Calculated properties

Calculations on a (111) film of NiAs2 (about 10 Å thick, with Bi for the outermost As) with DFT (PBE) yield a work function of 3.95 eV.

With PET-OMat-S (machine-learned potential), we obtain for a LaRu₃SiSb(112̄0) slab [No. 187] (slab thickness = 5.7 Å) a surface energy of 1.28 J/m2.

With DFT (PBE), we obtain for the (010) surface of ZrO2 [Pca21] (15.3 Å film) a mean distance to the nearest neighbour of 2.077 Å, a distance between the film's outermost nuclei of 14.50 Å and a shortest distance between two atoms of 1.972 Å.

With LAK, we obtain for a Bi₃SbSeTe₅(010) slab [No. 8] (slab thickness = 6.5 Å) (remark: doubtful: the cells may differ in a second way, such as a distortion that only some of them made, so their differences needn't come from the stated change) an electron affinity of 4.17 eV.

Calculations on Hf3ZrS5Se3 [Pm] with DFT-LDA yield a hole mass (harmonic mean over directions) of 0.271 m_e.

Calculations on Si2SnGe [P4/mmm] with DFT (r2SCAN) yield a bulk modulus of 79 GPa.

Calculations on a SiGeN₂O(100) slab [No. 4] (slab thickness = 4.8 Å) with DFT-LDA yield an electron affinity of 4.31 eV.

Calculations on a (110) film of TiNbRu₂ (about 9 Å thick, with cobalt in place of the outermost ruthenium) with DFT (PBE) yield a work function of 4.08 eV.

Calculations on an InC(0001) slab [No. 194] (slab thickness = 12.5 Å) with WC yield a surface energy of 0.48 J/m2.

With MACE-MPA-0 (machine-learned potential), we obtain for Mg₅Zn₂O₇ [No. 166] a shear modulus (Hill average) of 87.88 GPa, a Young's modulus (Hill average) of 221.7 GPa, an elastic constant C11 of 295.9 GPa, an elastic constant C12 of 91.01 GPa, an elastic constant C13 of 77.03 GPa and an elastic constant C33 of 312.9 GPa.

Calculations on Hf₃TiO₈ [No. 71] with DFT (PBE) yield a volume of 12.2 Å³/atom.

Calculations on Li₄PH [No. 88] with DFT (PBEsol) yield an elastic Debye temperature of 470.8 K.

Calculations on cubic indium mononitride with SevenNet-l3i5+D3(BJ) (machine-learned potential) yield a bulk modulus of 129 GPa. In experiments on InN (wurtzite, P63mc), the bulk modulus is 139 GPa (X-ray).

Calculations on the neutral point defect Ge_S in a sheet of germanium disulphide (supercell size: 36 atoms) with PBE+D3(BJ) (remark: doubtful) yield an ionization energy of 5.68 eV.

Calculations on WMoS₄ [No. 187] (at a (0001) biaxial strain of -3%) with rev-vdW-DF2 yield a theoretical widest gap near the Fermi level of 0.852 eV and a theoretical gap between filled and empty levels of 0.852 eV. In experiments on unstrained WMoS4 (alloy, P63/mmc), the band gap is 1.4 eV (photoluminescence at ambient conditions).

Calculations on HfTi2N3 [Immm] with r2SCAN+rVV10 yield a density of states within about 0.4 eV of the Fermi level of 0.408 states/eV per atom.